DFT results

[r2SCAN+U] rubidium ferrite (RbFeO2) (P4_12_12, tetragonal): maximum local moment m_max = 3.67 Bohr magnetons, magnetization = 0.00 T, ferromagnetic stabilization energy relative to the lowest competing magnetic order = -337 meV per magnetic atom [expt.: RbFeO2 (Pbca): ordered moment 3.925 μB (for Fe, neutron powder diffraction)]